Relaxed structures from a DFT study of interstitial Co in MoSe2 (P63/mmc)

They can include metastable forms and reference structures, such as a clean host or a free molecule. Learned potentials proposed many of the starting structures, and made any amorphous part.

A periodic cell (CoMo18Se36, charge +3), relaxed in r2SCAN+rVV10:
55
Lattice="9.916 0 0 4.958 8.5875 0 0 0 13.0926" pbc="T T T"
Se 1.596 0.927 1.588
Se 8.322 0.928 1.584
Se 4.957 0.954 1.584
Se 3.3 3.82 1.582
Se 6.625 3.827 1.574
Se 9.921 3.825 1.599
Se 8.27 6.686 1.6
Se 11.573 6.686 1.604
Se 4.959 6.754 1.589
Mo 3.303 1.908 3.221
Mo 6.604 1.913 3.217
Mo 4.957 4.762 3.214
Mo 8.263 4.773 3.248
Mo 9.904 1.924 3.269
Mo 11.571 4.771 3.252
Mo 6.617 7.622 3.271
Mo 9.916 7.639 3.253
Mo 13.213 7.635 3.271
Se 1.665 0.967 4.905
Se 4.962 0.982 4.893
Se 8.246 0.97 4.913
Se 3.326 3.813 4.891
Se 6.595 3.812 4.888
Se 9.917 3.834 4.919
Se 4.958 6.662 4.909
Se 8.276 6.678 4.921
Se 11.564 6.682 4.922
Se 3.309 1.905 8.165
Se 6.597 1.91 8.165
Se 9.917 1.924 8.177
Se 4.956 4.753 8.166
Se 8.279 4.776 8.195
Se 11.547 4.774 8.195
Se 6.629 7.619 8.173
Se 9.913 7.606 8.194
Se 13.208 7.62 8.181
Mo 4.958 0.948 9.834
Mo 1.661 0.954 9.817
Mo 8.258 0.967 9.814
Mo 3.3 3.817 9.834
Mo 6.611 3.816 9.837
Mo 4.971 6.664 9.814
Mo 9.915 3.824 9.87
Mo 8.269 6.673 9.869
Mo 11.569 6.679 9.867
Se 9.914 1.835 11.502
Se 3.302 1.903 11.483
Se 6.605 1.903 11.486
Se 4.954 4.763 11.487
Se 8.249 4.76 11.512
Se 11.571 4.766 11.505
Se 9.916 7.633 11.503
Se 6.553 7.658 11.504
Se 13.282 7.664 11.492
Co 14.863 8.579 13.09

A periodic cell (CoMo18Se36, charge +1), relaxed in r2SCAN+rVV10 with forces of up to 0.15 eV/Å left:
55
Lattice="9.916 0 0 4.958 8.5875 0 0 0 13.0926" pbc="T T T"
Co 3.288 1.901 0.568
Se 1.595 0.926 1.577
Se 5.009 0.942 1.575
Se 8.267 0.964 1.605
Se 6.61 3.818 1.596
Se 9.923 3.82 1.598
Se 3.318 3.867 1.578
Se 4.966 6.681 1.602
Se 8.267 6.686 1.597
Se 11.575 6.685 1.596
Mo 3.297 1.899 3.246
Mo 6.614 1.911 3.249
Mo 4.962 4.77 3.248
Mo 8.258 4.767 3.237
Mo 11.558 4.773 3.249
Mo 9.913 7.62 3.248
Mo 13.219 7.63 3.25
Mo 9.901 1.91 3.256
Mo 6.605 7.619 3.255
Se 1.654 0.955 4.903
Se 4.957 0.954 4.896
Se 8.261 0.951 4.916
Se 3.305 3.815 4.896
Se 6.618 3.822 4.91
Se 9.913 3.826 4.91
Se 4.954 6.679 4.915
Se 8.269 6.674 4.909
Se 11.575 6.683 4.914
Se 3.305 1.907 8.196
Se 6.617 1.912 8.182
Se 9.908 1.911 8.182
Se 4.966 4.771 8.182
Se 8.264 4.77 8.199
Se 11.559 4.773 8.181
Se 6.61 7.622 8.181
Se 9.916 7.621 8.181
Se 13.222 7.631 8.19
Mo 1.637 0.946 9.837
Mo 4.982 0.943 9.838
Mo 8.267 0.962 9.848
Mo 3.308 3.844 9.837
Mo 4.966 6.678 9.848
Mo 11.57 6.68 9.846
Mo 6.613 3.818 9.855
Mo 9.925 3.817 9.854
Mo 8.267 6.689 9.854
Se 3.305 1.908 11.448
Se 6.608 1.897 11.501
Se 9.914 1.897 11.5
Se 4.949 4.773 11.502
Se 8.263 4.77 11.504
Se 11.572 4.775 11.503
Se 6.6 7.635 11.5
Se 9.922 7.631 11.503
Se 13.219 7.631 11.498

A periodic cell (CoMo18Se36, charge +1, atomic moments summing to 1.9 μB), relaxed in r2SCAN+rVV10 with forces of up to 0.36 eV/Å left:
55
Lattice="9.916 0 0 4.958 8.5875 0 0 0 13.0926" pbc="T T T"
Co 3.218 1.92 0.515
Se 1.555 0.877 1.645
Se 5.006 0.945 1.625
Se 8.257 0.959 1.645
Se 6.625 3.829 1.639
Se 9.92 3.816 1.636
Se 3.338 3.903 1.641
Se 8.263 6.674 1.638
Se 11.57 6.686 1.636
Se 4.965 6.676 1.652
Mo 3.298 1.909 3.29
Mo 6.616 1.926 3.299
Mo 9.898 1.909 3.305
Mo 4.984 4.773 3.314
Mo 8.271 4.768 3.294
Mo 11.559 4.774 3.293
Mo 6.614 7.604 3.321
Mo 9.907 7.622 3.293
Mo 13.217 7.631 3.301
Se 4.952 0.96 4.939
Se 3.307 3.814 4.946
Se 1.661 0.958 4.951
Se 8.258 0.955 4.963
Se 6.631 3.819 4.968
Se 9.925 3.819 4.96
Se 4.955 6.679 4.974
Se 8.281 6.674 4.967
Se 11.566 6.681 4.957
Se 3.308 1.907 8.145
Se 6.623 1.911 8.134
Se 9.907 1.909 8.138
Se 4.968 4.777 8.133
Se 11.557 4.777 8.134
Se 6.608 7.622 8.136
Se 9.918 7.618 8.134
Se 8.264 4.769 8.154
Se 13.219 7.631 8.151
Mo 1.633 0.942 9.783
Mo 4.993 0.937 9.78
Mo 8.267 0.959 9.805
Mo 6.61 3.816 9.803
Mo 9.924 3.815 9.804
Mo 3.309 3.853 9.779
Mo 4.964 6.679 9.803
Mo 8.267 6.687 9.803
Mo 11.567 6.677 9.803
Se 3.32 1.911 11.359
Se 6.611 1.901 11.457
Se 9.919 1.901 11.458
Se 4.954 4.772 11.455
Se 8.262 4.769 11.46
Se 11.571 4.77 11.46
Se 6.606 7.634 11.456
Se 9.92 7.63 11.46
Se 13.219 7.629 11.461

A periodic cell (CoMo18Se36, charge -1), relaxed in r2SCAN+rVV10:
55
Lattice="9.916 0 0 4.958 8.5875 0 0 0 13.0926" pbc="T T T"
Co 3.287 1.897 0.601
Se 3.318 3.901 1.549
Se 1.562 0.908 1.552
Se 5.041 0.924 1.554
Se 8.263 0.966 1.637
Se 6.616 3.821 1.625
Se 9.917 3.821 1.624
Se 4.963 6.676 1.635
Se 8.266 6.681 1.624
Se 11.571 6.681 1.635
Mo 3.297 1.902 3.227
Mo 6.614 1.923 3.296
Mo 9.901 1.921 3.297
Mo 4.971 4.765 3.293
Mo 8.262 4.77 3.283
Mo 11.555 4.766 3.289
Mo 6.613 7.614 3.295
Mo 9.906 7.619 3.29
Mo 13.219 7.631 3.284
Se 1.68 0.97 4.913
Se 4.93 0.97 4.911
Se 3.306 3.785 4.911
Se 9.916 3.822 4.948
Se 8.266 6.679 4.947
Se 11.573 6.681 4.946
Se 8.262 0.952 4.951
Se 6.619 3.823 4.952
Se 4.955 6.679 4.95
Se 3.304 1.908 8.172
Se 6.613 1.91 8.154
Se 9.91 1.909 8.152
Se 4.962 4.77 8.154
Se 8.264 4.769 8.163
Se 11.564 4.771 8.154
Se 6.609 7.625 8.151
Se 9.915 7.628 8.153
Se 13.222 7.633 8.161
Mo 1.643 0.948 9.808
Mo 4.973 0.948 9.812
Mo 8.266 0.962 9.818
Mo 3.308 3.835 9.814
Mo 6.614 3.818 9.817
Mo 9.924 3.816 9.818
Mo 4.967 6.679 9.817
Mo 8.267 6.686 9.817
Mo 11.569 6.681 9.813
Se 3.298 1.905 11.487
Se 6.604 1.905 11.475
Se 9.921 1.901 11.476
Se 4.955 4.767 11.475
Se 8.265 4.77 11.477
Se 11.571 4.771 11.475
Se 6.609 7.637 11.476
Se 9.918 7.632 11.475
Se 13.221 7.631 11.472

A periodic cell (CoMo18Se36, atomic moments summing to 1 μB), relaxed in r2SCAN+rVV10 with forces of up to 0.11 eV/Å left:
55
Lattice="9.916 0 0 4.958 8.5875 0 0 0 13.0926" pbc="T T T"
Co 3.292 1.9 0.561
Se 1.587 0.92 1.586
Se 5.015 0.934 1.591
Se 8.266 0.963 1.63
Se 6.612 3.819 1.621
Se 9.92 3.821 1.621
Se 3.313 3.877 1.593
Se 4.964 6.68 1.629
Se 8.267 6.683 1.621
Se 11.571 6.681 1.626
Mo 3.301 1.903 3.279
Mo 6.615 1.915 3.283
Mo 9.905 1.916 3.29
Mo 4.966 4.771 3.282
Mo 8.261 4.768 3.272
Mo 11.555 4.772 3.288
Mo 6.612 7.619 3.289
Mo 9.91 7.619 3.287
Mo 13.219 7.631 3.28
Se 1.658 0.958 4.929
Se 4.954 0.957 4.926
Se 8.262 0.952 4.945
Se 3.305 3.811 4.926
Se 6.617 3.821 4.94
Se 9.912 3.823 4.943
Se 4.955 6.679 4.944
Se 8.266 6.674 4.941
Se 11.575 6.683 4.945
Se 3.304 1.907 8.167
Se 6.617 1.912 8.153
Se 9.908 1.911 8.154
Se 4.966 4.773 8.154
Se 8.264 4.77 8.169
Se 11.56 4.774 8.153
Se 6.609 7.623 8.154
Se 9.916 7.623 8.152
Se 13.222 7.632 8.164
Mo 1.636 0.944 9.806
Mo 4.981 0.943 9.805
Mo 8.266 0.961 9.819
Mo 3.307 3.843 9.806
Mo 6.611 3.817 9.821
Mo 9.923 3.816 9.822
Mo 4.965 6.678 9.819
Mo 8.266 6.687 9.822
Mo 11.568 6.679 9.815
Se 3.306 1.907 11.429
Se 6.607 1.902 11.475
Se 9.916 1.9 11.475
Se 4.953 4.77 11.475
Se 8.263 4.769 11.479
Se 11.571 4.774 11.475
Se 6.605 7.634 11.475
Se 9.921 7.632 11.475
Se 13.22 7.631 11.475

A periodic cell (CoMo18Se36, charge +2, atomic moments summing to 2.8 μB), relaxed in r2SCAN+rVV10 with forces of up to 0.20 eV/Å left:
55
Lattice="9.916 0 0 4.958 8.5875 0 0 0 13.0926" pbc="T T T"
Co 3.297 1.905 0.516
Se 1.564 0.904 1.645
Se 5.045 0.91 1.646
Se 6.623 3.825 1.639
Se 9.911 3.824 1.639
Se 3.308 3.914 1.644
Se 4.964 6.677 1.65
Se 8.266 6.674 1.639
Se 11.566 6.68 1.646
Se 8.265 0.962 1.652
Mo 3.301 1.905 3.28
Mo 6.619 1.927 3.307
Mo 9.901 1.926 3.308
Mo 4.98 4.767 3.305
Mo 8.262 4.77 3.296
Mo 11.543 4.77 3.305
Mo 6.618 7.61 3.308
Mo 9.904 7.612 3.307
Mo 13.217 7.628 3.301
Se 1.664 0.961 4.947
Se 4.948 0.961 4.947
Se 3.306 3.807 4.944
Se 8.262 0.954 4.965
Se 6.619 3.823 4.971
Se 9.913 3.822 4.972
Se 4.957 6.678 4.965
Se 8.264 6.677 4.972
Se 11.568 6.679 4.967
Se 3.305 1.907 8.144
Se 6.622 1.91 8.133
Se 9.904 1.908 8.133
Se 4.967 4.777 8.133
Se 11.56 4.778 8.132
Se 6.605 7.62 8.133
Se 9.919 7.619 8.132
Se 13.22 7.63 8.149
Se 8.264 4.77 8.153
Mo 1.622 0.937 9.778
Mo 4.996 0.935 9.778
Mo 8.266 0.96 9.804
Mo 6.608 3.816 9.803
Mo 9.926 3.815 9.802
Mo 3.308 3.86 9.779
Mo 4.963 6.679 9.804
Mo 8.266 6.69 9.802
Mo 11.569 6.679 9.803
Se 3.306 1.907 11.33
Se 6.612 1.902 11.454
Se 9.912 1.902 11.454
Se 4.955 4.774 11.456
Se 8.263 4.77 11.454
Se 11.568 4.775 11.458
Se 6.603 7.631 11.454
Se 9.92 7.629 11.457
Se 13.219 7.63 11.46

A periodic cell (CoMo38Se76, charge +1, atomic moments summing to 1.9 μB), relaxed in r2SCAN+rVV10 with forces of up to 0.13 eV/Å left:
115
Lattice="-11.5687 -8.5875 0 -13.2214 5.725 0 -6.6107 0 -13.0926" pbc="T T T"
Co -28.19 -0.933 -12.601
Se -24.789 -4.785 -11.459
Se -21.489 -4.77 -11.459
Se -18.186 -4.771 -11.459
Se -26.399 -1.93 -11.462
Se -23.126 -1.904 -11.458
Se -19.83 -1.906 -11.459
Se -16.533 -1.893 -11.457
Se -14.873 0.947 -11.456
Se -24.776 0.967 -11.458
Se -21.481 0.952 -11.453
Se -18.182 0.952 -11.453
Se -11.568 0.954 -11.456
Se -8.287 0.952 -11.452
Se -16.535 3.8 -11.457
Se -16.629 -7.716 -11.443
Se -14.848 -4.673 -11.444
Se -13.205 -1.893 -11.45
Se -9.91 -1.905 -11.449
Se -19.842 3.796 -11.446
Mo -18.206 -6.674 -9.791
Mo -14.882 -6.677 -9.803
Mo -26.453 -3.835 -9.801
Mo -23.142 -3.815 -9.802
Mo -19.833 -3.816 -9.801
Mo -16.542 -3.805 -9.798
Mo -13.189 -3.801 -9.78
Mo -21.481 -0.957 -9.795
Mo -18.18 -0.953 -9.794
Mo -14.871 -0.957 -9.793
Mo -8.262 -0.954 -9.787
Mo -24.778 -0.937 -9.799
Mo -11.562 -0.947 -9.788
Mo -23.132 1.907 -9.792
Mo -19.834 1.899 -9.787
Mo -16.525 1.902 -9.795
Mo -13.22 1.903 -9.795
Mo -9.924 1.911 -9.793
Mo -18.182 4.733 -9.774
Se -26.447 -1.908 -8.156
Se -16.53 -7.636 -8.145
Se -21.489 -4.764 -8.14
Se -18.184 -4.766 -8.133
Se -14.873 -4.769 -8.148
Se -11.555 -4.772 -8.123
Se -23.137 -1.909 -8.139
Se -19.832 -1.911 -8.136
Se -16.528 -1.907 -8.133
Se -13.214 -1.898 -8.125
Se -9.912 -1.909 -8.13
Se -21.484 0.946 -8.13
Se -18.176 0.949 -8.132
Se -14.872 0.95 -8.135
Se -11.57 0.959 -8.129
Se -8.274 0.958 -8.126
Se -19.839 3.803 -8.119
Se -16.517 3.803 -8.124
Se -13.223 3.815 -8.14
Se -11.587 -6.677 -4.966
Se -23.144 -3.835 -4.968
Se -19.823 -3.839 -4.97
Se -9.928 -3.8 -4.966
Se -21.481 -0.955 -4.967
Se -18.155 -0.952 -4.97
Se -19.818 1.925 -4.969
Se -18.176 -6.686 -4.944
Se -14.877 -6.679 -4.943
Se -16.52 -3.821 -4.945
Se -13.223 -3.814 -4.944
Se -14.866 -0.954 -4.944
Se -11.571 -0.948 -4.942
Se -8.264 -0.949 -4.944
Se -4.954 -0.949 -4.944
Se -16.521 1.91 -4.944
Se -13.224 1.904 -4.943
Se -9.917 1.904 -4.944
Se -14.878 4.769 -4.945
Mo -13.223 -7.633 -3.288
Mo -21.484 -4.767 -3.298
Mo -18.177 -4.776 -3.29
Mo -14.871 -4.773 -3.283
Mo -11.564 -4.773 -3.296
Mo -8.26 -4.736 -3.328
Mo -23.162 -1.925 -3.326
Mo -19.795 -1.928 -3.33
Mo -16.52 -1.908 -3.291
Mo -13.218 -1.908 -3.282
Mo -9.918 -1.905 -3.287
Mo -6.607 -1.905 -3.291
Mo -18.181 0.951 -3.299
Mo -14.874 0.952 -3.282
Mo -11.57 0.957 -3.281
Mo -8.262 0.956 -3.283
Mo -4.957 0.954 -3.281
Mo -16.528 3.817 -3.284
Mo -13.222 3.814 -3.289
Se -21.468 -0.955 -1.754
Se -14.872 -6.681 -1.623
Se -11.562 -6.684 -1.64
Se -23.139 -3.812 -1.642
Se -19.826 -3.814 -1.642
Se -16.526 -3.817 -1.628
Se -13.213 -3.821 -1.627
Se -9.908 -3.818 -1.64
Se -6.615 -3.816 -1.643
Se -18.177 -0.96 -1.643
Se -14.873 -0.957 -1.624
Se -11.566 -0.952 -1.622
Se -8.263 -0.954 -1.627
Se -4.959 -0.955 -1.624
Se -16.534 1.904 -1.629
Se -13.225 1.91 -1.623
Se -9.916 1.917 -1.627
Se -6.61 1.909 -1.623
Se -14.875 4.77 -1.627

A periodic cell (CoMo38Se76, charge -1), relaxed in r2SCAN+rVV10:
115
Lattice="-11.5687 -8.5875 0 -13.2214 5.725 0 -6.6107 0 -13.0926" pbc="T T T"
Co -28.099 -0.955 -12.498
Se -16.61 -7.68 -11.561
Se -14.874 -4.676 -11.561
Se -26.361 -1.954 -11.56
Se -24.785 -4.781 -11.472
Se -21.485 -4.771 -11.471
Se -18.186 -4.766 -11.486
Se -23.125 -1.907 -11.471
Se -19.83 -1.906 -11.471
Se -16.533 -1.897 -11.472
Se -13.214 -1.898 -11.472
Se -9.917 -1.907 -11.471
Se -24.783 0.959 -11.486
Se -21.484 0.952 -11.47
Se -18.182 0.956 -11.471
Se -14.873 0.955 -11.471
Se -11.569 0.955 -11.471
Se -8.276 0.957 -11.471
Se -19.838 3.807 -11.471
Se -16.527 3.81 -11.486
Mo -14.875 -6.679 -9.874
Mo -18.192 -6.663 -9.817
Mo -26.45 -3.834 -9.818
Mo -23.138 -3.816 -9.815
Mo -19.833 -3.815 -9.816
Mo -16.546 -3.813 -9.817
Mo -13.201 -3.814 -9.817
Mo -21.48 -0.955 -9.809
Mo -14.874 -0.953 -9.816
Mo -8.264 -0.953 -9.815
Mo -24.778 -0.938 -9.817
Mo -18.18 -0.949 -9.809
Mo -11.568 -0.949 -9.809
Mo -23.136 1.909 -9.815
Mo -19.836 1.906 -9.809
Mo -16.528 1.908 -9.816
Mo -13.218 1.906 -9.809
Mo -9.922 1.908 -9.809
Mo -18.172 4.753 -9.817
Se -16.506 -7.62 -8.195
Se -21.484 -4.768 -8.155
Se -18.18 -4.769 -8.156
Se -14.874 -4.794 -8.195
Se -11.568 -4.769 -8.156
Se -26.464 -1.895 -8.195
Se -23.14 -1.909 -8.154
Se -19.83 -1.91 -8.151
Se -16.524 -1.91 -8.154
Se -13.223 -1.91 -8.154
Se -9.915 -1.908 -8.154
Se -21.488 0.954 -8.151
Se -18.178 0.958 -8.152
Se -14.876 0.954 -8.155
Se -8.261 0.955 -8.154
Se -19.832 3.821 -8.154
Se -16.527 3.817 -8.156
Se -13.223 3.82 -8.154
Se -11.569 0.955 -8.147
Se -18.178 -6.681 -4.936
Se -14.876 -6.678 -4.936
Se -11.576 -6.677 -4.944
Se -23.139 -3.824 -4.943
Se -19.831 -3.824 -4.942
Se -16.526 -3.817 -4.935
Se -13.223 -3.816 -4.935
Se -9.921 -3.811 -4.942
Se -21.485 -0.954 -4.927
Se -18.173 -0.952 -4.943
Se -14.872 -0.955 -4.934
Se -11.57 -0.952 -4.934
Se -8.264 -0.954 -4.935
Se -4.956 -0.952 -4.936
Se -19.827 1.913 -4.943
Se -16.526 1.908 -4.934
Se -13.223 1.906 -4.935
Se -9.916 1.908 -4.934
Se -14.874 4.771 -4.936
Mo -13.223 -7.631 -3.277
Mo -21.485 -4.769 -3.278
Mo -18.18 -4.773 -3.277
Mo -14.875 -4.771 -3.275
Mo -11.567 -4.772 -3.278
Mo -8.264 -4.754 -3.285
Mo -23.153 -1.917 -3.286
Mo -19.817 -1.917 -3.285
Mo -16.526 -1.907 -3.277
Mo -13.221 -1.908 -3.275
Mo -9.918 -1.908 -3.276
Mo -6.608 -1.908 -3.277
Mo -18.181 0.953 -3.278
Mo -14.874 0.953 -3.274
Mo -11.57 0.955 -3.274
Mo -8.263 0.954 -3.275
Mo -4.957 0.955 -3.275
Mo -16.526 3.817 -3.276
Mo -13.221 3.815 -3.277
Se -14.875 -6.679 -1.615
Se -11.568 -6.682 -1.62
Se -23.14 -3.815 -1.62
Se -19.83 -3.815 -1.619
Se -16.527 -3.817 -1.616
Se -13.22 -3.818 -1.616
Se -9.914 -3.816 -1.62
Se -6.613 -3.816 -1.62
Se -21.486 -0.955 -1.618
Se -18.18 -0.957 -1.619
Se -14.874 -0.955 -1.614
Se -11.569 -0.954 -1.614
Se -8.263 -0.955 -1.616
Se -4.957 -0.954 -1.616
Se -16.528 1.908 -1.616
Se -13.223 1.908 -1.614
Se -9.916 1.91 -1.616
Se -6.611 1.907 -1.615
Se -14.874 4.772 -1.617

A periodic cell (CoMo38Se76, atomic moments summing to 1 μB), relaxed in r2SCAN+rVV10:
115
Lattice="-11.5687 -8.5875 0 -13.2214 5.725 0 -6.6107 0 -13.0926" pbc="T T T"
Co -28.105 -0.959 -12.533
Se -16.591 -7.67 -11.501
Se -24.787 -4.782 -11.465
Se -21.486 -4.773 -11.468
Se -18.182 -4.769 -11.47
Se -14.872 -4.705 -11.495
Se -26.385 -1.94 -11.496
Se -23.126 -1.909 -11.466
Se -19.83 -1.907 -11.468
Se -16.534 -1.898 -11.465
Se -13.215 -1.897 -11.465
Se -9.917 -1.907 -11.467
Se -24.789 0.956 -11.47
Se -21.487 0.951 -11.468
Se -18.184 0.956 -11.469
Se -14.875 0.954 -11.467
Se -11.57 0.954 -11.469
Se -8.277 0.955 -11.465
Se -19.839 3.806 -11.465
Se -16.529 3.815 -11.47
Mo -18.195 -6.669 -9.804
Mo -14.874 -6.679 -9.807
Mo -26.445 -3.834 -9.803
Mo -23.137 -3.818 -9.808
Mo -19.833 -3.815 -9.811
Mo -16.543 -3.808 -9.803
Mo -13.206 -3.807 -9.805
Mo -21.48 -0.955 -9.806
Mo -14.874 -0.952 -9.808
Mo -8.265 -0.955 -9.806
Mo -24.776 -0.944 -9.805
Mo -18.182 -0.948 -9.806
Mo -11.566 -0.949 -9.804
Mo -23.137 1.908 -9.809
Mo -19.837 1.905 -9.805
Mo -16.529 1.908 -9.811
Mo -13.219 1.904 -9.805
Mo -9.922 1.908 -9.805
Mo -18.181 4.754 -9.802
Se -16.527 -7.633 -8.162
Se -14.875 -4.771 -8.162
Se -26.444 -1.909 -8.162
Se -21.484 -4.77 -8.148
Se -18.184 -4.767 -8.144
Se -11.566 -4.769 -8.144
Se -23.133 -1.912 -8.144
Se -19.83 -1.91 -8.147
Se -16.528 -1.901 -8.145
Se -13.221 -1.902 -8.144
Se -9.917 -1.91 -8.147
Se -21.488 0.951 -8.146
Se -18.181 0.957 -8.146
Se -14.876 0.955 -8.148
Se -11.57 0.955 -8.142
Se -8.27 0.952 -8.143
Se -19.838 3.812 -8.143
Se -16.527 3.811 -8.143
Se -13.218 3.813 -8.144
Se -18.179 -6.683 -4.936
Se -14.877 -6.679 -4.937
Se -11.581 -6.676 -4.949
Se -23.141 -3.829 -4.948
Se -19.83 -3.829 -4.947
Se -16.526 -3.818 -4.937
Se -13.224 -3.816 -4.936
Se -9.926 -3.809 -4.948
Se -21.485 -0.955 -4.937
Se -18.168 -0.951 -4.948
Se -14.871 -0.955 -4.936
Se -11.571 -0.952 -4.936
Se -8.264 -0.953 -4.937
Se -4.956 -0.952 -4.937
Se -19.823 1.917 -4.949
Se -16.525 1.908 -4.936
Se -13.223 1.905 -4.936
Se -9.917 1.906 -4.935
Se -14.876 4.77 -4.938
Mo -13.225 -7.634 -3.279
Mo -21.486 -4.771 -3.281
Mo -18.179 -4.775 -3.278
Mo -14.875 -4.772 -3.275
Mo -11.569 -4.772 -3.281
Mo -8.263 -4.747 -3.298
Mo -23.159 -1.921 -3.297
Mo -19.811 -1.921 -3.297
Mo -16.524 -1.909 -3.278
Mo -13.221 -1.909 -3.274
Mo -9.918 -1.907 -3.278
Mo -6.609 -1.907 -3.278
Mo -18.181 0.953 -3.281
Mo -14.875 0.951 -3.274
Mo -11.57 0.954 -3.274
Mo -8.263 0.954 -3.274
Mo -4.959 0.954 -3.275
Mo -16.528 3.816 -3.276
Mo -13.224 3.813 -3.279
Se -21.485 -0.954 -1.673
Se -14.874 -6.68 -1.615
Se -11.57 -6.683 -1.625
Se -23.141 -3.815 -1.625
Se -19.829 -3.816 -1.624
Se -16.527 -3.817 -1.617
Se -13.219 -3.819 -1.615
Se -9.914 -3.815 -1.625
Se -6.614 -3.816 -1.624
Se -18.179 -0.958 -1.624
Se -14.873 -0.956 -1.614
Se -11.568 -0.954 -1.614
Se -8.263 -0.955 -1.616
Se -4.958 -0.954 -1.615
Se -16.529 1.907 -1.616
Se -13.223 1.908 -1.614
Se -9.916 1.911 -1.615
Se -6.61 1.908 -1.614
Se -14.875 4.771 -1.617

A periodic cell (CoMo38Se76, charge +2, atomic moments summing to 2.8 μB), relaxed in r2SCAN+rVV10:
115
Lattice="-11.5687 -8.5875 0 -13.2214 5.725 0 -6.6107 0 -13.0926" pbc="T T T"
Co -28.099 -0.956 -12.592
Se -21.493 -4.768 -11.451
Se -18.199 -4.76 -11.46
Se -19.833 -1.903 -11.451
Se -16.54 -1.89 -11.45
Se -9.911 -1.903 -11.45
Se -14.873 0.946 -11.451
Se -24.771 0.965 -11.458
Se -18.185 0.951 -11.451
Se -11.569 0.954 -11.452
Se -16.528 3.794 -11.46
Se -16.619 -7.686 -11.445
Se -24.783 -4.795 -11.449
Se -14.874 -4.666 -11.446
Se -26.353 -1.96 -11.445
Se -23.116 -1.906 -11.449
Se -13.205 -1.89 -11.449
Se -21.482 0.952 -11.45
Se -8.289 0.959 -11.449
Se -19.842 3.796 -11.45
Mo -18.203 -6.658 -9.792
Mo -14.875 -6.679 -9.817
Mo -26.451 -3.848 -9.792
Mo -23.143 -3.815 -9.791
Mo -19.836 -3.813 -9.792
Mo -16.556 -3.808 -9.792
Mo -13.192 -3.808 -9.792
Mo -21.479 -0.953 -9.786
Mo -18.184 -0.95 -9.787
Mo -14.874 -0.959 -9.791
Mo -8.261 -0.951 -9.791
Mo -24.769 -0.934 -9.791
Mo -11.562 -0.947 -9.787
Mo -23.133 1.91 -9.792
Mo -19.835 1.902 -9.787
Mo -16.528 1.903 -9.793
Mo -13.221 1.897 -9.787
Mo -9.927 1.912 -9.787
Mo -18.174 4.741 -9.792
Se -16.524 -7.631 -8.155
Se -14.874 -4.776 -8.155
Se -26.449 -1.907 -8.155
Se -21.491 -4.766 -8.131
Se -18.189 -4.765 -8.123
Se -11.56 -4.765 -8.123
Se -23.135 -1.906 -8.128
Se -19.833 -1.908 -8.127
Se -16.53 -1.907 -8.129
Se -13.215 -1.905 -8.129
Se -9.909 -1.905 -8.13
Se -14.877 0.946 -8.13
Se -21.485 0.955 -8.126
Se -18.18 0.954 -8.128
Se -11.57 0.955 -8.122
Se -8.27 0.959 -8.129
Se -19.833 3.813 -8.129
Se -16.528 3.805 -8.123
Se -13.224 3.809 -8.13
Se -11.592 -6.677 -4.967
Se -23.148 -3.838 -4.967
Se -19.822 -3.837 -4.966
Se -9.929 -3.796 -4.966
Se -21.484 -0.954 -4.965
Se -18.155 -0.952 -4.967
Se -19.819 1.928 -4.966
Se -18.176 -6.684 -4.941
Se -14.88 -6.679 -4.942
Se -16.52 -3.82 -4.943
Se -13.224 -3.814 -4.942
Se -14.866 -0.955 -4.941
Se -11.571 -0.946 -4.941
Se -8.263 -0.945 -4.942
Se -4.955 -0.948 -4.942
Se -16.523 1.909 -4.941
Se -13.226 1.903 -4.941
Se -9.917 1.906 -4.941
Se -14.881 4.768 -4.943
Mo -13.227 -7.633 -3.287
Mo -21.485 -4.764 -3.295
Mo -18.176 -4.775 -3.287
Mo -14.871 -4.773 -3.281
Mo -11.563 -4.773 -3.295
Mo -8.263 -4.727 -3.327
Mo -23.174 -1.929 -3.327
Mo -19.794 -1.929 -3.327
Mo -16.52 -1.909 -3.287
Mo -13.217 -1.907 -3.28
Mo -9.918 -1.901 -3.287
Mo -6.608 -1.903 -3.287
Mo -18.184 0.951 -3.295
Mo -14.875 0.951 -3.28
Mo -11.571 0.958 -3.28
Mo -8.262 0.958 -3.28
Mo -4.957 0.955 -3.279
Mo -16.53 3.817 -3.281
Mo -13.225 3.812 -3.287
Se -21.484 -0.954 -1.78
Se -14.874 -6.68 -1.621
Se -11.571 -6.684 -1.64
Se -23.144 -3.816 -1.639
Se -19.826 -3.815 -1.639
Se -16.524 -3.818 -1.625
Se -13.213 -3.821 -1.627
Se -9.913 -3.811 -1.639
Se -6.614 -3.812 -1.639
Se -18.176 -0.96 -1.639
Se -14.871 -0.958 -1.621
Se -8.263 -0.951 -1.624
Se -4.959 -0.953 -1.621
Se -11.567 -0.95 -1.621
Se -16.535 1.904 -1.627
Se -13.226 1.909 -1.621
Se -9.917 1.919 -1.626
Se -6.609 1.91 -1.621
Se -14.877 4.77 -1.625
